According to LDA, orthorhombic CdSnPAs (space group I2₁2₁2₁) has an E_f of -0.1 eV per atom.

According to r2SCAN, trigonal ordered Zn₀.₅Hg₀.₅Se₀.₅Te₀.₅ (space group P3m1) (ε_biax = -1.5% in the (001) plane) has an out-of-plane strain ε⊥ for the (001) orientation of 1.036 %.

According to TASK, tetragonal Fr₂KH₃ (space group I4/mmm) has an orientationally averaged effective hole mass (harmonic average) of 0.932 m_0.

At the r2SCAN level, rhombohedral Cu₃InSnSe₂ (space group R-3m) shows a volume of 19 Å³ per atom.

At the r2SCAN level, tetragonal CuAuZnGeS₄ (space group I-4) shows an a of 5.405 Å, a cell length c of 10.85 Å, a volumetric mass density of 5.521 g/cm³ and a nearest-neighbor distance averaged over all atoms of 2.303 Å.

At the r2SCAN level, tetragonal ordered AgGa₀.₅Al₀.₅S₂ (space group I-4) (remark: without LO-TO splitting) shows a top zone-centre optical mode of 433 cm^-1.

At the PBEsol level, In2SSe2 (space group I41md) shows a ΘD (elastic) of 141.4 K.

At the r2SCAN+rVV10+SOC level, tetragonal BaRhIrSn₂ (space group I-4m2) shows a volume of 24 Å³ per atom.

According to HSE06, Li2GeSeTe (space group P21/m) has a theoretical direct band gap of 1.786 eV.

At the PET-OMat-S (machine-learned potential) level, Mg2RhAl3 (space group P63/mmc) shows an E_f of -0.4 eV per atom.

According to LDA, rhombohedral zinc telluride (space group R3m) has a volume of 27 Å³ per atom. In experiments on ZnTe (F-43m), the volume is 28.22 Å³/atom (diffraction).

At the rSCAN level, monoclinic NbSe₃S₈ (space group C2) (remark: doubtful: it includes the strain energy of another functional's geometry) shows a mixing energy relative to SeS₂ and NbS₂ in the C2 structure of 239.1 meV/atom.